DFT results

Task: estimate the VASP (PBEsol with hybrid band edges) result for Al-doped 4H-SiC (N_Al = 10^17 cm⁻³, T_growth = 1550 °C, anion share = 0.8).
Answer: common logarithm of the number of holes per cubic centimeter 15.26, log10 of the solid solubility limit in atoms/cm³ 19.31 and dopant supersaturation -1.45 eV

Task: estimate the r2SCAN result for H|Si2|Br at −1.5% strain with 20×10¹² holes per cm².
Answer: electric-field-induced band gap shift -38 meV, gate voltage Vg -1.68 V and capacitance-equivalent oxide thickness 1.72 nm

Task: estimate the VASP (PBEsol) result for 600 °C-annealed CdTe with a ZnTe content of 10% and sodium doping of 10^18.9 cm⁻³ (growth conditions: 1000 °C, anion share 0.5, 10^0 bar hydrogen).
Answer: common logarithm of the number of holes per cubic centimeter 18.26, thermal ionisation energy of the acceptor 0.0493 eV, log10 of the compensating charge concentration in cm⁻³ 18.44, log10 of the solid solubility limit in atoms/cm³ 20.57 and dopant supersaturation -0.328 eV

Task: estimate the r2SCAN result for Y2Co2I in R-3m (remark: the magnetic order is undecided).
Answer: net magnetic moment μ 0.00 Bohr magnetons per atom

Task: estimate the vdW-DF3-opt2 result for Bi(IO3)2Cl in C2.
Answer: calculated density 5.59 g/cc

Q: What does r2SCAN give for the (0001) face of Ga3AsTe2 in P6_3/mcm, hexagonal?
A: The surface energy σ is 0.01 J m-2.

Task: estimate the r²SCAN+rVV10 result for Cs3S5 in P1, triclinic.
Answer: calculated density 3.42 g/cc and crystal binding energy relative to isolated atoms 3.15 eV/atom

Task: estimate the HSE06 result for Na2ZrCl6 in R-3.
Answer: calculated minimum direct energy gap 4.94 eV

Q: What does r2SCAN give for CuGaCl4 in C222_1, orthorhombic?
A: The ΔEf is -1.09 eV/atom.

Q: What does r²SCAN+rVV10 give for Cd2Sb2O7 in Imma?
A: The net magnetic moment μ is 0.00 Bohr magnetons per atom.

Q: What does our DFT code (PBEsol) give for Si: the Si(001) surface with 1 B and 2 Ga added, structure a37ada?
A: The energy relative to the starting structure is -0.39 eV.

Q: What does r²SCAN+rVV10 give for calcium ferrite-type NaScTiO4?
A: The average volume per atom is 11.0 Å3/atom.

Task: estimate the r2SCAN result for the (101) face of AuTh2N2 in I4/mmm, tetragonal (remark: perhaps lowered by a distortion).
Answer: surface energy σ 1.06 J m-2

Q: What does r2SCAN give for TiTaWB6 in R3m, rhombohedral?
A: The ΔEf is -0.66 eV/atom.

Task: estimate the r²SCAN+rVV10 result for MgIn2Se4 in I-4, tetragonal.
Answer: calculated electronic band gap 1.86 eV

Q: What does r²SCAN+rVV10 give for HfRh3B in Pm-3m?
A: The average volume per atom is 13.6 Å3/atom.

Q: What does r2SCAN give for hR24-WB3?
A: The ΔEf is -0.31 eV/atom.

Task: estimate the r2SCAN result for Li2IrZn in F-43m, cubic.
Answer: calculated density 8.62 g/cc, crystal binding energy relative to isolated atoms 3.15 eV/atom and density of states at the Fermi level 0.28 per eV per atom

Task: estimate the r2SCAN result for the (001) face of Ba3Ta2O7 in I4/mmm, tetragonal.
Answer: surface energy σ 0.44 J m-2

Task: estimate the HSE06+D3 result for Pb2HfO6 in P4_2/mnm, tetragonal.
Answer: ΔEf -1.73 eV/atom

Q: What does BEEF-vdW give for Th2Ru2Al in C2/c, monoclinic?
A: The average volume per atom is 21.9 Å3/atom.

Task: estimate the an estimate of Ce³⁺'s light (PBEsol ΔSCF and a learned potential's force constants, scaled to measurement) result for CaAlSiN3 in Cc, monoclinic.
Answer: estimated Eem (Ce³⁺, 5d→4f) 2.34 eV

Q: What does drift-diffusion with HSE06 capture coefficients and radiative matrix elements give for a 10 nm layer of Ga17In19N36:Ca?
A: The log₁₀ η_IQE (J = 10 A/cm²) is 1.47 %.

Q: What does r²SCAN+rVV10 give for SrCaPt in F-43m, cubic?
A: The ΔEf is -0.69 eV/atom.

Q: What does HSE06 give for YInSe2 in R-3m, rhombohedral?
A: The calculated minimum direct energy gap is 2.06 eV.

Task: estimate the r²SCAN+rVV10 result for LaRh2As2 in P4/nmm.
Answer: calculated density 8.91 g/cc, energy relative to the most stable decomposition products -17 meV atom⁻¹, crystal binding energy relative to isolated atoms 5.48 eV/atom and density of states at the Fermi level 0.52 per eV per atom

Task: estimate the r²SCAN+rVV10 result for LaAuO2 in R-3m, rhombohedral.
Answer: net magnetic moment μ 0.00 Bohr magnetons per atom

Task: estimate the r2SCAN result for the (0001) face of delta-WC.
Answer: work function φ 5.97 eV
In the lab, WC (P-6m2) shows a work function of 3.6 eV (298 K).

Q: What does r²SCAN+rVV10 give for the (010) surface of RbSiN2H in Cmce?
A: The surface energy σ is 0.28 J m-2.

Task: estimate the r2SCAN result for Th2SbO2 in I4/mmm, tetragonal.
Answer: average volume per atom 20.7 Å3/atom

Q: What does PBE bands corrected to HSE06 with PBE electron-phonon scattering, in energy-diffusion and device equations give for a 5-µm-thick 2H-AlGaN2 drift layer doped to 1.2 × 10¹⁶ cm⁻³?
A: The VBD is 1530 V and the maximum field strength at breakdown is 3.68 MV/cm.

Task: estimate the HSE (33% exact exchange) with charged-cell correction result for GaP:Be (N_Be = 10^18.5 cm⁻³, T_growth = 1000 °C, anion share = 0.6).
Answer: thermal ionisation energy of the acceptor 0.0392 eV